{"compound": "Cd2SSe", "space_group": "P-4m2", "system": "-1.5% biaxial strain in the (001) plane", "method": "DFT (r2SCAN)", "calculated E_g [eV]": 1.19}
{"compound": "K2Hf4Cr2O13", "space_group": "C2/m", "method": "PBE+U", "max. atomic spin moment m_s [μB]": 2.140}
{"compound": "SiC", "space_group": "#156", "method": "PW91", "calculated E_g [eV]": 1.79, "lab value": "SiC (4H, P63mc): band gap 3.2 eV (indirect)"}
{"compound": "Rh2O3(II)-type Ga₂O₃", "system": "biaxial ε_∥ = +2.4%, (001) plane", "method": "SevenNet-0 (machine-learned potential)", "E_strained − E_unstrained [meV atom⁻¹]": 11.84, "average of the two in-plane principal stresses (tension taken as positive) [GPa]": 7.718}
{"compound": "Sc₂GeTiO₇", "space_group": "#8", "method": "MACE-MPA-0 (machine-learned potential)", "volume [Å³ per atom]": 13.2}
{"compound": "ordered Sc₀.₅Ga₀.₅N", "space_group": "#10", "method": "DFT (PBEsol)", "volume [Å³ per atom]": 10.4}
{"compound": "Li2Ba2Mg2O5", "space_group": "P-3m1", "method": "DFT (PBEsol)", "calculated direct band gap [eV]": 2.021}
{"compound": "Si₃Ge₂Sn", "space_group": "#156", "method": "SCAN", "calculated E_g [eV]": 0.00}
{"compound": "Lu4Sb3P", "space_group": "Pm-3m", "method": "DFT (PBEsol)", "heat of formation [eV/atom]": -1.09}
{"compound": "Sn₅HfN₈", "space_group": "#216", "method": "DFT (PBEsol)", "mass per unit volume [g cm⁻³]": 7.957, "average distance from each atom to its closest neighbor [Å]": 2.112, "unit cell dimension a [Å]": 9.037, "Hf-site bond length averaged over the 4 nearest neighbours [Å]": 2.066}
{"compound": "MnP-type NiSi", "space_group": "#62", "method": "DFT-LDA", "heat of formation [eV/atom]": -0.55, "lab value": "formation enthalpy -85.9 kJ/mol"}
{"compound": "ordered Mg₀.₂₅Zn₀.₇₅O", "space_group": "#25", "system": "ε = +1.6% along [100], all other strain components zero", "method": "DFT (PBEsol)", "conduction-band effective mass [mₑ]": 0.20}
{"compound": "AlSrLi₃Te₄", "space_group": "#215", "system": "biaxial ε_∥ = -2%, (001) plane", "method": "DFT-LDA", "calculated direct band gap [eV]": 1.482}
{"compound": "GeBi2S2Te2", "space_group": "R3m", "method": "vdW-DF-cx", "conduction-band effective mass [mₑ]": 0.17}
{"compound": "CrZrN₂", "space_group": "#187", "method": "DFT (PBE)", "remark": "doubtful", "density of states within about 0.2 eV of the Fermi energy [states/eV per atom]": 0.460}
{"compound": "ordered Cd₀.₂Zn₀.₈O", "space_group": "#44", "method": "DFT (PBEsol)", "remark": "doubtful: the gap is so narrow that the bands may be inverted", "conduction-band effective mass [mₑ]": 0.06}
{"compound": "hexagonal diamond Sn", "method": "DFT (PBE)", "Debye temperature from elastic constants [K]": 198.0, "lab value": "Sn (I41/amd): Debye temperature 200 K (low-temperature value)"}
{"compound": "LaB₆", "space_group": "#221", "system": "lattice fixed to that of YB₆", "method": "DFT (r2SCAN)", "bulk modulus K [GPa]": 213, "lab value": "unstrained LaB6 (Pm-3m): bulk modulus 170 GPa (200 K, from elastic constants)"}
{"compound": "Al₃As₂Sb", "space_group": "#119", "method": "DFT (PBE)", "remark": "doubtful", "length of lattice vector c [Å]": 17.66}
{"compound": "chalcopyrite GaAgS₂", "system": "at 4 GPa", "method": "DFT (r2SCAN)", "mean high-frequency relative permittivity": 6.454, "n_avg (long-wavelength limit, mean over directions)": 2.540, "lab value": "GaAgS2 (chalcopyrite, I-42d) at ambient pressure: electronic permittivity 5.7, refractive index 2.4"}
{"compound": "ordered W₀.₇₅Mo₀.₂₅O₃", "space_group": "#75", "system": "biaxial ε_∥ = -3%, (001) plane", "method": "PW91+U", "direction-averaged hole mass m_h (harmonic mean) [mₑ]": 1.302}
{"compound": "ordered Cd₀.₅Zn₀.₅S", "space_group": "#160", "system": "biaxial ε_∥ = -3%, (0001) plane", "method": "PET-OMAD-S (machine-learned potential)", "E_strained − E_unstrained [meV atom⁻¹]": 14.33, "average of the two in-plane principal stresses (tension taken as positive) [GPa]": -3.616}
{"compound": "zinc-blende ScN", "space_group": "#216", "method": "rev-vdW-DF2", "volume [Å³ per atom]": 14.4, "lab value": "ScN (Fm-3m): volume 10.94 Å³/atom (diffraction)"}
{"compound": "TiS₂", "system": "2D sheet, lattice fixed to that of ZrS₂", "method": "DFT (PBE)", "lowest optical phonon frequency at Γ (imaginary shown as negative) [cm⁻¹]": -99.78}